Experiment gives Ba2GdInTe5 (Cmc21) a = 4.501, b = 20.064, c = 14.078 Å (153 K, diffraction, on the paper's own axes). r2SCAN+D3 gives Ba2GdInTe5 in Cmc21, No. 36 a lattice constant a of 4.559 Å, a lattice constant b of 20.286 Å and a lattice constant c of 14.196 Å.
When GdPt (Pnma) is measured, a = 7.164, b = 4.458, c = 5.574 Å (diffraction, on the paper's own axes). r2SCAN0 predicts that GdPt in Pnma has a lattice constant a of 7.141 Å, a lattice constant b of 4.534 Å and a lattice constant c of 5.595 Å.
AM05 predicts that Zn2MoO4(SeO3) in P21 has a lattice constant a of 5.131 Å, a lattice constant b of 8.516 Å, a lattice constant c of 7.317 Å and a cell angle β of 99.67 degrees.
As measured, Ba2MgWO6 (Fm-3m) has a = 8.112 Å (single crystal, 300 K, single-crystal X-ray diffraction). PBE+U predicts that double perovskite Ba2MgWO6 in Fm-3m has a lattice constant a of 8.180 Å.
B3LYP predicts that alpha-Li3BO3 has a lattice constant a of 3.275 Å, a lattice constant b of 9.152 Å, a lattice constant c of 8.350 Å and a cell angle β of 101.70 degrees.
When Cs2TeI6 (Fm-3m) is measured, a = 11.7 Å. r2SCAN+D3 predicts that Cs2TeI6 in Fm-3m, No. 225 has a lattice constant a of 11.749 Å.
SCAN predicts that CaTiSiO5 in C2/c has a lattice constant a of 6.556 Å, a lattice constant b of 8.679 Å, a lattice constant c of 7.019 Å and a cell angle β of 113.79 degrees.
Experimentally, Cs2W3O9(TeO3) (P63) has a = 7.328, c = 12.408 Å (296 K, diffraction). revPBE+D3 predicts that Cs2W3O9(TeO3) in P63, No. 173 has a lattice constant a of 7.400 Å and a lattice constant c of 12.614 Å.
Measurements on EuCd2P2 (P-3m1) find a = 4.324, c = 7.179 Å (powder X-ray diffraction). PBE0 predicts that EuCd2P2 in P-3m1, No. 164 has a lattice constant a of 4.341 Å and a lattice constant c of 7.196 Å.
Measurements on OsP2 (Pnnm) find a = 5.084, b = 5.874, c = 2.904 Å (single crystal, 120 K, single-crystal X-ray diffraction, on the paper's own axes). HSE gives marcasite-type OsP2 in Pnnm, No. 58 a lattice constant a of 5.078 Å, a lattice constant b of 5.887 Å and a lattice constant c of 2.912 Å.
r2SCAN+D4 gives trirutile ZnTa2O6 a lattice constant a of 4.729 Å and a lattice constant c of 9.179 Å.
In the lab, Tl2O (R-3m) shows a = 3.516, c = 37.84 Å (diffraction). vdW-DF3-opt2 predicts that Tl2O in R-3m, No. 166 has a lattice constant a of 3.554 Å and a lattice constant c of 38.276 Å.
When ScAu (Pm-3m) is measured, a = 3.37 Å (diffraction). revPBE gives ScAu in Pm-3m, No. 221 a lattice constant a of 3.430 Å.
When SrS (Fm-3m) is measured, a = 6.02 Å (298 K). B3LYP predicts that B1 SrS has a lattice constant a of 6.106 Å.
In experiments on TlI (Pm-3m), a = 4.18 Å (CsCl type). r2SCANh gives CsCl-type TlI in Pm-3m, No. 221 a lattice constant a of 4.243 Å.
Experiment gives SnSe2 (P-3m1) a = 3.83 Å (CdI2-type layered, single crystal, HRTEM). BEEF-vdW predicts that CdI2-type SnSe2 has a lattice constant a of 3.902 Å and a lattice constant c of 6.760 Å.
Experimentally, Ag2Nb(S2)(P2S6) (Pnma) has a = 12.219, b = 26.372, c = 6.752 Å (diffraction, on the paper's own axes). r2SCAN-L predicts that Ag2Nb(S2)(P2S6) in Pnma, No. 62 has a lattice constant a of 12.396 Å, a lattice constant b of 26.705 Å and a lattice constant c of 6.816 Å.
In experiments on CsNbB2O6 (Pmn21), a = 7.527, b = 3.988, c = 9.717 Å (diffraction, on the paper's own axes). BEEF-vdW gives CsNbB2O6 in Pmn21, No. 31 a lattice constant a of 7.631 Å, a lattice constant b of 4.131 Å and a lattice constant c of 9.857 Å.
When CrCl2 (Pnnm) is measured, a = 6.621, b = 5.957, c = 3.48 Å (diffraction, on the paper's own axes). r2SCAN0 predicts that CrCl2 in Pnnm, No. 58 has a lattice constant a of 6.052 Å, a lattice constant b of 6.680 Å and a lattice constant c of 3.486 Å.
Measurements on ZrSe2 (P-3m1) find a = 3.771, c = 6.148 Å (CdI2 type). r2SCAN-L gives 1T-ZrSe2 a lattice constant a of 3.802 Å and a lattice constant c of 6.400 Å.
As measured, PdCu3 (Pm-3m) has a = 3.662 Å (α', ordered Cu3Au type). B3LYP predicts that Cu3Au-type PdCu3 has a lattice constant a of 3.777 Å.
In the lab, Na5Al3F14 (P4/mnc) shows a = 7.014, c = 10.402 Å (chiolite, single crystal, 298 K, X-ray diffraction). r2SCAN+rVV10 gives Na5Al3F14 in P4/mnc a lattice constant a of 6.909 Å and a lattice constant c of 10.318 Å.
Measurements on Hg3AsS4Br (P63mc) find a = 7.43, c = 9.364 Å (hexagonal). HSEsol predicts that Hg3AsS4Br in P63mc, No. 186 has a lattice constant a of 7.415 Å and a lattice constant c of 9.437 Å.
Measurements on CdGa2S4 (I-4) find a = 5.577, c = 10.08 Å (thiogallate). r2SCAN-L predicts that defect chalcopyrite CdGa2S4 in I-4 has a lattice constant a of 5.607 Å and a lattice constant c of 10.203 Å.